With GW (G₀W₀@PBEsol), we obtain for Ga₂AlAg₃O₆ (C2/m) (+2% axial strain along [001] at fixed cross-section) a calculated minimum direct band gap of 2.070 eV.

Calculations on B2 PdCu (Pm-3m) with HSE06 hybrid DFT (remark: doubtful: it includes the strain energy of another functional's geometry) yield a ΔEf of -0.21 eV atom⁻¹. As measured, PdCu (Pm-3m) has a formation enthalpy of -25.3 kJ/mol.

With B3PW91, we obtain for NaCs₃Te (Pm-3m) a calculated minimum direct band gap of 1.331 eV.

With DFT-LDA, we obtain for PtSeTe (C2/m) (+1.5% shear strain between [010] and [001]) a near-Fermi-level density of states (DOS, window half-width ≈ 0.2 eV) of 0.405 states/eV per atom, a strain energy per atom of 0.769 meV atom⁻¹ and a shear stress of 0.732 GPa.

With PBEsol+DMFT, we obtain for FeInCu₂Se₄ (I-42m) a largest paramagnetic-state d-shell local moment at long times of 3.190 μB and a maximum instantaneous local moment of a d shell of 3.289 μB.

Calculations on SnNiO₂ (P6₃/mmc) with HSE06 hybrid DFT (remark: not the ground state) yield a V/N of 12.7 A^3/atom.

With HSE06 hybrid DFT, we obtain for AlFe₂Si₂ (P-3m1) a V/N of 12.0 A^3/atom.

With r2SCAN meta-GGA, we obtain for AlBSb2 (Pmn21) a V/N of 23.4 A^3/atom.

With PET-MAD-S 1.6 (machine-learned potential), we obtain for half-Heusler IrNbGe a lowest Γ-point phonon frequency excluding acoustic modes (imaginary reported as negative) of 189.5 1/cm.

With DFT-LDA, we obtain for InV₅ (Cmmm) (constrained to the V₅Al lattice) a near-Fermi-level density of states (DOS, window half-width ≈ 0.2 eV) of 0.847 states/eV per atom.

With r2SCAN meta-GGA, we obtain for GaInPAs (P3m1) (ε_biax = -0.8% in the (10-10) plane) a V/N of 24.0 A^3/atom.

With HSE06 hybrid DFT, we obtain for PbSnS2 (Amm2) a calculated band gap of 1.04 eV. When PbSnS2 (Pnma) is measured, the optical gap is 1.05 eV.

With HSE06+D3(BJ), we obtain for TiZr₂S₃H₃I₃ (Cm) a lowest Γ-point phonon frequency excluding acoustic modes (imaginary reported as negative) of 113.5 1/cm.

Calculations on MnCoCaGe₂ (I-4m2) (ε_biax = +1% in the (001) plane) with r2SCAN meta-GGA (remark: without LO-TO splitting) yield a highest optical phonon frequency at Γ of 250 1/cm.

Calculations on LiIn2SbTe2 (I-4m2) (+1.5% biaxial strain in the (110) plane, other dimensions held) with GLLB-SC yield a calculated minimum direct band gap of 0.869 eV.

Calculations on AlAg₂Ba₂ (Immm) with HSE06 hybrid DFT yield a near-Fermi-level density of states (DOS, window half-width ≈ 0.2 eV) of 0.615 states/eV per atom, an isotropic shear modulus μ (Hill approximation) of 12.37 GPa, a Hill Young's modulus EH of 31.90 GPa, a νH of 0.290, a speed of sound (longitudinal, polycrystalline) of 2.759 km/s and an isotropic aggregate VS of 1.501 km/s.

With PET-OMAD-S (machine-learned potential), we obtain for Bi₄LuYLi₆ (C2/m) a V/N of 21.9 A^3/atom.

With r²SCAN+SOC, we obtain for LaZnGa2Al4 (P4/mmm) a V/N of 19.3 A^3/atom.

Calculations on Rb₃OI (Pm-3m) with r2SCAN meta-GGA yield a reciprocal of the direction-averaged inverse hole effective mass of 1.176 m0.

With SevenNet-l3i5 (machine-learned potential), we obtain for Ti2Cr (Cmcm) (-1.5% biaxial strain in the (001) plane, other dimensions held) (remark: without LO-TO splitting) a highest optical phonon frequency at Γ of 268 1/cm.

Calculations on AlNb (C2/m) with DFT-LDA yield a near-Fermi-level density of states (DOS, window half-width ≈ 0.4 eV) of 0.499 states/eV per atom.

With HSE06 hybrid DFT, we obtain for AlGa₄InP₆ (P3m1) a lowest Γ-point phonon frequency excluding acoustic modes (imaginary reported as negative) of 46.61 1/cm.

With r2SCAN meta-GGA, we obtain for rock-salt TaC (Fm-3m) (+4.5% strain applied along the [110] axis) a V/N of 11.4 A^3/atom. In the lab, unstrained TaC (Fm-3m) shows a volume of 11.04 Å³/atom (diffraction).

With MACE-MPA-0 (machine-learned potential), we obtain for Ga₂InBP₄ (R3m) a V/N of 19.8 A^3/atom.